Simulation summary

## manganese monoselenide (MnSe) (space group R-3m), at 4 GPa
HSE06 hybrid DFT results
largest local magnetic moment (spin contribution): 4.400 μ_B

## Bi$_2$Ge$_2$Te$_5$ (space group Cm)
HSE03 results
theoretical direct band gap: 0.440 eV

## Rb2AgSbBr6 (space group Fm-3m)
LAK results
remark: doubtful: it includes the strain energy of another functional's geometry
enthalpy of formation: -1.34 eV per atom

## BaCaCr$_2$O$_6$ (space group P4/mmm), (001) in-plane biaxial strain of -3%
DFT (PBE) results
remark: not the ground state; doubtful
largest local magnetic moment (spin contribution): 2.028 μ_B

## BiS$_2$Se$_2$Ta (space group P3m1)
PBE+D3(BJ) results
density of states within about 0.2 eV of the Fermi energy: 0.706 states/eV per atom

## Ba$_3$HfO$_9$Pb$_2$ (space group Amm2)
DFT (PBE) results
remark: doubtful
hole effective mass (harmonic mean over directions): 1.238 mₑ

## C$_3$Ta$_2$W (space group C2/m), at 5 GPa
DFT (PBEsol) results
largest W–ligand distance in the first coordination shell: 2.184 Å
volume change: -1.353 %

## Ge$_3$Si (space group P-4m2), (001) in-plane biaxial strain of -1%
DFT (PBEsol) results
strain component in the direction normal to (001): 0.765 %

## Mo$_3$Te$_3$Tl (space group P6$_3$/m)
PET-OMat-S (machine-learned potential) results
average volume per atom: 27.0 Å³ per atom
measured: volume = 25.20 Å³/atom (diffraction)

## GaAlAs2 (space group P3m1), P3m1 order with 50% unlike pairs
HSEsol results
remark: doubtful: it includes the strain energy of another functional's geometry
energy measured from that of the P3m1 ordering with an unlike-pair fraction of 33%: 0.765 meV/atom

## AlInO$_3$ (space group R32), fixed InGaO$_3$ cell
DFT (PBE) results
electron effective mass: 0.24 mₑ

## Si$_2$TiZr (space group Pmc2$_1$)
DFT (PBE) results
density of states within about 0.2 eV of the Fermi energy: 0.305 states/eV per atom

## CsF$_2$Na (space group R-3m)
SevenNet-0+D3(BJ) (machine-learned potential) results
bulk modulus: 31 GPa

## N$_2$TiW (space group P4/mmm)
DFT (PBEsol) results
density of states within about 0.2 eV of the Fermi energy: 0.502 states/eV per atom
average Fermi velocity: 6.520 10⁵ m/s

## Al$_4$As$_2$PSb (space group Pmm2), +0.8% uniaxial strain parallel to [100]
PBE+D4 results
average volume per atom: 23.6 Å³ per atom

## BaCuTeF (space group P4/nmm)
DFT (PBEsol) results
remark: without LO-TO splitting
highest-frequency Γ mode without LO–TO splitting: 245 cm^-1